First-principles data

At the GGA-PBEsol level, BiNi₂Sc₅ in I4/mcm shows a density of states within about 0.4 eV of the Fermi level of 1.142 states/eV per atom. At the revPBE0 level, wolframite-type ScNbO4 in P2/c shows a theoretical widest gap near the Fermi level of 5.985 eV and a theoretical gap between filled and empty levels of 5.985 eV. Experimentally, it has a band gap of 4.8 eV (monoclinic wolframite-type, powder, UV-vis diffuse reflectance).